Simulation summary

NaYSiO4 in Pnma | r²SCAN | phonon cutoff frequency 1060 cm⁻¹ | highest LO phonon frequency at Γ 1060 cm⁻¹ | DOS-weighted average phonon frequency ω$_{av}$ 410 cm⁻¹ | Debye temperature from the mean phonon frequency 787 K | largest frequency gap in the phonon band structure 175 cm⁻¹ | ZPVE 76.3 meV per atom
monoclinic SrMoO$_{3}$ in #11 | r2SCAN+U | phonon cutoff frequency 756 cm⁻¹ | DOS-weighted average phonon frequency ω$_{av}$ 314 cm⁻¹ | Debye temperature from the mean phonon frequency 602 K | largest frequency gap in the phonon band structure 35 cm⁻¹ | ZPVE 58.4 meV per atom | c$_{V}$(298 K) 0.434 J/(g K) [measured: SrMoO3 (Pm-3m): Debye temperature = 510 K (polycrystal, 89% dense, from elastic constants, ultrasonic pulse-echo sound speeds)]
YNiP in P63/mmc | r²SCAN | phonon cutoff frequency 381 cm⁻¹ | DOS-weighted average phonon frequency ω$_{av}$ 206 cm⁻¹ | Debye temperature from the mean phonon frequency 394 K | largest frequency gap in the phonon band structure 93 cm⁻¹ | ZPVE 38.2 meV per atom | c$_{V}$(298 K) 0.382 J/(g K)
rhombohedral PbZnF$_{6}$ in #148 | r²SCAN | phonon cutoff frequency 567 cm⁻¹ | highest LO phonon frequency at Γ 561 cm⁻¹ | DOS-weighted average phonon frequency ω$_{av}$ 249 cm⁻¹ | Debye temperature from the mean phonon frequency 478 K | largest frequency gap in the phonon band structure 72 cm⁻¹ | ZPVE 46.4 meV per atom
monoclinic CaV$_{2}$O$_{6}$ in #12 | r²SCAN | phonon cutoff frequency 1050 cm⁻¹ | highest LO phonon frequency at Γ 1050 cm⁻¹ | DOS-weighted average phonon frequency ω$_{av}$ 401 cm⁻¹ | Debye temperature from the mean phonon frequency 769 K | largest frequency gap in the phonon band structure 57 cm⁻¹ | ZPVE 74.5 meV per atom
1T-PtS$_{2}$ in #164 | r2SCAN+rVV10 | phonon cutoff frequency 371 cm⁻¹ | DOS-weighted average phonon frequency ω$_{av}$ 253 cm⁻¹ | Debye temperature from the mean phonon frequency 486 K | largest frequency gap in the phonon band structure 78 cm⁻¹ | ZPVE 47.1 meV per atom | c$_{V}$(298 K) 0.251 J/(g K)
Ba2Mg17 in R-3m | r²SCAN | phonon cutoff frequency 299 cm⁻¹ | DOS-weighted average phonon frequency ω$_{av}$ 163 cm⁻¹ | Debye temperature from the mean phonon frequency 312 K | largest frequency gap in the phonon band structure 14 cm⁻¹ | ZPVE 30.2 meV per atom | c$_{V}$(298 K) 0.651 J/(g K)
rhombohedral Fe$_{3}$SnGe in #166 | r²SCAN | phonon cutoff frequency 280 cm⁻¹ | DOS-weighted average phonon frequency ω$_{av}$ 175 cm⁻¹ | Debye temperature from the mean phonon frequency 335 K | largest frequency gap in the phonon band structure 0 cm⁻¹ | ZPVE 32.5 meV per atom | c$_{V}$(298 K) 0.326 J/(g K)
orthorhombic AgSb$_{5}$O$_{13}$ in #63 | r²SCAN | phonon cutoff frequency 927 cm⁻¹ | highest LO phonon frequency at Γ 927 cm⁻¹ | DOS-weighted average phonon frequency ω$_{av}$ 385 cm⁻¹ | Debye temperature from the mean phonon frequency 738 K | largest frequency gap in the phonon band structure 52 cm⁻¹ | ZPVE 71.6 meV per atom
rhombohedral ScAlO$_{3}$ in #148 | r²SCAN | phonon cutoff frequency 801 cm⁻¹ | highest LO phonon frequency at Γ 801 cm⁻¹ | DOS-weighted average phonon frequency ω$_{av}$ 424 cm⁻¹ | Debye temperature from the mean phonon frequency 813 K | largest frequency gap in the phonon band structure 0 cm⁻¹ | ZPVE 78.8 meV per atom
tetragonal TlGaSe$_{2}$ in #140 | r2SCAN+rVV10 | phonon cutoff frequency 276 cm⁻¹ | DOS-weighted average phonon frequency ω$_{av}$ 121 cm⁻¹ | Debye temperature from the mean phonon frequency 232 K | largest frequency gap in the phonon band structure 12 cm⁻¹ | ZPVE 22.5 meV per atom | c$_{V}$(298 K) 0.222 J/(g K)
LaInTeO6 in P-31c | r²SCAN | phonon cutoff frequency 709 cm⁻¹ | DOS-weighted average phonon frequency ω$_{av}$ 352 cm⁻¹ | Debye temperature from the mean phonon frequency 676 K | largest frequency gap in the phonon band structure 28 cm⁻¹ | ZPVE 65.5 meV per atom | c$_{V}$(298 K) 0.360 J/(g K)